Crystal, Symmetry, Case, Theory, Remark, Result, experimental value
ordered Mg₀.₅Zn₀.₅O, "Pmmn, #59", -, PBE, -, formation energy -2.0 eV per atom, -
cubic SrZrO3, Pm-3m, -, SevenNet-l3i5+D3(BJ) (machine-learned potential), -, volume 15 Å³ per atom, SrZrO3 (Pnma): volume = 13.79 Å³/atom (diffraction)
ordered FeGe₀.₅Si₀.₅, "P6̄m2, #187", -, AM05, -, theoretical band gap 0.0 eV, -
AlB₂N₃, "C2/m, #12", -, LDA, doubtful: it includes the strain energy of another functional's geometry, formation energy -1.1 eV per atom, -
CsH₂AsO₄, "P2₁/m, #11", under uniaxial strain of -0.5% in the [100] direction, PBE, -, lattice constant a 5.165 Å; lattice constant b 6.644 Å; lattice constant c 8.186 Å; density 3.392 g/cm³; mean distance to the nearest neighbour 1.512 Å; shortest distance from Cs to its first shell of neighbours 3.193 Å, unstrained CsH2AsO4 (I-42d): density = 3.53 g/cm³ (single crystal)
AlI3O9, P63, -, LDA, -, volume 13 Å³ per atom, -
W₂HfN₃, "P2/m, #10", under an applied pressure of 5 GPa, r2SCAN, -, density of states within about 0.4 eV of the Fermi level 0.509 states/eV per atom, -
GeSi₂, "Imm2, #44", -0.8% (001) biaxial strain, PET-OMAD-S (machine-learned potential), -, volume 21 Å³ per atom, -
GeSiCSn, "R3m, #160", under uniaxial strain of +1% in the [0001] direction, MACE-MPA-0 (machine-learned potential), -, volume 19 Å³ per atom, -
HfTiV2O8, Cmm2, -, PET-OMat-S (machine-learned potential), -, volume 11 Å³ per atom, -
GaAgS₂, "R3m, #160", -, PBE+D3(BJ), -, volume 19 Å³ per atom, GaAgS2 (I-42d): volume = 21.15 Å³/atom (diffraction)
NiW₃, "Pm3̄m, #221", -, r2SCAN, -, theoretical band gap 0.0 eV, -
Rh₂CuN₂Cl₂, "R3m, #160", +0.75% (112̄0) biaxial strain, PBEsol, -, theoretical band gap 0.0 eV, -
V₂Ti₂CN, "C2/m, #12", -, r2SCAN, -, shortest distance from N to its first shell of neighbours 1.993 Å; longest distance from N to its first shell of neighbours 2.069 Å, -
InPS₂Te₂, "C2, #5", -3% (001) biaxial strain, PBE+D3(BJ), -, strain normal to the (001) plane 2.637 %, -
VSnS4, P2/m, +0.75% biaxial strain in the (100) plane, PBE+D3(BJ), not the ground state, magnetic moment 0.0 μB per atom, -
Ga₅InTe₆, "Cm, #8", -, PET-MAD-S 1.6+D3(BJ) (machine-learned potential), -, formation energy -0.4 eV per atom, -
cubic MoLiCsO₄, -, -, AM05, without LO-TO splitting, highest zone-center phonon 953 cm⁻¹, "highest zone-centre phonon = 925 cm⁻¹ (single crystal, stimulated Raman scattering)"
Zn2SSe, P3m1, P3m1 order with 25% unlike pairs, Stillinger-Weber (force field), -, energy relative to the P3m1 order with 38% unlike pairs -1.093 meV/atom, -
Ti2SiO, Cmmm, -, MACE-MPA-0 (machine-learned potential), doubtful: it relaxed to a cell whose proportions differ from the given one's by over 8%, volume 13 Å³ per atom, -
Ba, "Im3̄m, #229", -, r2SCAN, -, density of states within about 0.2 eV of the Fermi level 1.237 states/eV per atom; mean Fermi velocity 3.954 10⁵ m/s; shear modulus (Hill average) 6.15 GPa; Young's modulus (Hill average) 14.91 GPa; elastic constant C11 13.02 GPa; elastic constant C12 6.47 GPa, "shear modulus = 4.86 GPa (bcc, 298 K, annealed), Young's modulus = 12.4 GPa (bcc), C11 = 12.6 GPa (single crystal), C12 = 8 GPa (single crystal)"
SrGeP2, P3m1, -, r2SCAN, doubtful, density of states within about 0.2 eV of the Fermi level 0.287 states/eV per atom, -
ordered GaP₀.₂₅As₀.₇₅, "P3m1, #156", under an applied pressure of 6 GPa, TASK, -, hole mass (harmonic mean over directions) 0.230 m_e, -
Sn₂Ir₃Mn₃, "P4mm, #99", -, PET-OMat-S (machine-learned potential), -, elastic constant C44 89.43 GPa, -
Mn4InAlB4, Cmmm, -, r2SCAN, -, density of states within about 0.2 eV of the Fermi level 0.396 states/eV per atom; spin polarisation near the Fermi level -54.24 %; largest spin moment on one atom 2.827 μB, -
CoFeGeSi, "P2₁, #4", -, PET-OMat-S (machine-learned potential), -, lowest optical phonon at the zone centre (negative if imaginary) 148.3 cm⁻¹, -
NbVN2, P3m1, -, PBE, without LO-TO splitting, highest zone-center phonon 629 cm⁻¹, -
Fe₈CrW₃, "P3m1, #156", -, r2SCAN, -, density of states within about 0.4 eV of the Fermi level 0.813 states/eV per atom; spin polarisation near the Fermi level 8.84 %; largest spin moment on one atom 2.618 μB, -
AlIn₂BN₄, "Cm, #8", lattice fixed to that of Ga₂AlBN₄, PBEsol, -, mean distance to the nearest neighbour 1.717 Å; mean distance from the In site to its 4 nearest neighbours 2.019 Å, -
ThSb, Pm-3m, -, r²SCAN+D3(BJ)-ATM, -, density of states within about 0.2 eV of the Fermi level 0.908 states/eV per atom; mean Fermi velocity 4.355 10⁵ m/s, -
Cu₁₀ScSr, "P6/mmm, #191", -, PBE, -, lattice constant a 5.076 Å; lattice constant c 8.184 Å; density 6.985 g/cm³; mean distance to the nearest neighbour 2.569 Å; shortest distance from Cu to its first shell of neighbours 2.484 Å; longest distance from Cu to its first shell of neighbours 2.550 Å, -
SnSe₂, -, two-dimensional crystal, PBE, -, mean in-plane Young's modulus of the sheet 55.43 N/m, -